DFT results

pyrochlore Y2Ti2O7 [Fd-3m], on the r2SCAN structure | r2SCAN0 | calculated band gap Eg 5.58 eV
hauerite (MnS2) [Pa-3] | PBE+U | calculated band gap Eg 1.53 eV; vs experimental value: band gap = 2.0 eV (approximate value quoted from Zhou et al.)
tin(IV) fluoride [#139] | BEEF-vdW | calculated band gap Eg 3.23 eV
silver orthoperiodate [#167] | BEEF-vdW | calculated band gap Eg 0.09 eV; vs experimental value: band gap = 1.4 eV (optical)
SrBi₂O₆ [#162] | HSE06 | calculated band gap Eg 2.92 eV; vs experimental value: optical gap = 2.0 eV (diffuse reflectance)
gallium fluoride [#167] | PBE0 | calculated band gap Eg 8.29 eV; vs experimental value: band gap = 9.8 eV
palladium(II) selenide [#135], structure from r2SCAN relaxation | G0W0 from r2SCAN | calculated band gap Eg 0.70 eV; vs experimental value: PdSe (P42/m): band gap = 0.2 eV (thermal gap)
zircon-type erbium orthovanadate | B3LYP (remark: 4f levels left out) | calculated band gap Eg 4.77 eV
GaNb₄S₈ [#216], structure from r2SCAN relaxation | HSE06 | calculated band gap Eg 0.00 eV; vs experimental value: band gap = 0.13 eV (cubic lacunar spinel, single crystal, 300 K, infrared reflectivity)
manganese phosphorus triselenide [#148], geometry from r2SCAN plus rVV10 nonlocal correlation | PBEsol-1/2 | calculated band gap Eg 1.65 eV; vs experimental value: band gap = 2.27 eV (rhombohedral van der Waals layered, optical absorption)
Hg₇InS₆Cl₅ [#2] | r2SCAN0 | calculated band gap Eg 3.48 eV; vs experimental value: Hg7InS6Cl5 (triclinic): band gap = 2.54 eV
antimony telluroiodide [#12], geometry from r2SCAN plus rVV10 nonlocal correlation | QSGW with the vertex | calculated band gap Eg 1.43 eV; vs experimental value: SbTeI (phase not stated): optical gap = 1.25 eV (along c, E parallel to c)
body-centered orthorhombic beryllium hydride | r2SCANh | calculated band gap Eg 6.72 eV
orthorhombic perovskite thulium orthoferrite | r2SCAN0 (remark: 4f levels left out) | calculated band gap Eg 5.17 eV
Ba₄B₁₁O₂₀F [#36] | r2SCAN0 | calculated band gap Eg 7.78 eV
1T-zirconium disulfide [#164], geometry from r2SCAN plus rVV10 nonlocal correlation | an optimally tuned hybrid with spin-orbit coupling | calculated band gap Eg 1.84 eV; vs experimental value: band gap = 1.82 eV
lanthanum sulfide [#62] | HSEsol | calculated band gap Eg 1.57 eV; vs experimental value: La2S3 (phase not stated): band gap = 2.77 eV
olivine-type Mg₂GeSe₄, structure from r2SCAN relaxation | DD-r2SCANH with spin-orbit coupling | calculated band gap Eg 2.73 eV; vs experimental value: band gap = 2.02 eV (orthorhombic, single crystal)
m-lanthanum vanadate, structure from r2SCAN relaxation | PBE0 | calculated band gap Eg 5.92 eV; vs experimental value: band gap = 3.5 eV (monoclinic monazite, powder)
B3 magnesium sulfide | HSE06+D3 | calculated band gap Eg 4.73 eV
cesium silver indium chloride double perovskite [#225], geometry from r2SCAN plus rVV10 nonlocal correlation | r2SCAN0 | calculated band gap Eg 3.48 eV
Li2TiGeO5 [P4/nmm] | HSEsol | calculated band gap Eg 5.62 eV
tetragonal CsPb₂Br₅ [#140] | PBE+D3 | calculated band gap Eg 3.06 eV; vs experimental value: optical gap = 3.54 eV (tetragonal layered, powder, solid-state electronic absorption)
rock-salt SrSe [Fm-3m], on the r2SCAN+rVV10 structure | LC-ωPBE | calculated band gap Eg 7.71 eV; vs experimental value: band gap = 3.81 eV (NaCl type, single crystal, 2 K, indirect, X conduction band to Γ valence band)